Simulation summary

KScO2 (space group #166), +0.8% biaxial strain in the (0001) plane / DFT (PBE) / lowest optical phonon at the zone centre (negative if imaginary): 117.7 cm⁻¹
In3V3N8 (space group #174), -2.4% biaxial strain in the (0001) plane / DFT (PBE) / lattice constant a: 8.456 Å / lattice constant c: 3.338 Å / density: 4.895 g/cm³ / mean distance to the nearest neighbour: 1.851 Å / shortest distance from V to its first shell of neighbours: 1.725 Å / longest distance from V to its first shell of neighbours: 1.865 Å
HfZrSnS6 (space group #156), at 6 GPa / DFT (PBE) / volume: 20.2 Å³/atom
ZrO2 (space group #137), +1.12% shear strain between [110] and [001] / GLLB-SC / electron effective mass: 1.03 m_e
Sc3Ga2Al3N8 (space group #6) / MACE-MPA-0 (machine-learned potential) / bulk modulus: 152 GPa
GaAlNP (space group Pmm2) / DFT (PBEsol) / elastic Debye temperature: 544.9 K
cubic BaRuO3 / DFT (PBEsol) / volume: 12.7 Å³/atom [experiment: BaRuO3 (R-3m): volume 13.78 Å³/atom (diffraction)]
ScHf2TaO8 (space group #82) / HSE06 hybrid DFT / theoretical smallest direct gap: 5.581 eV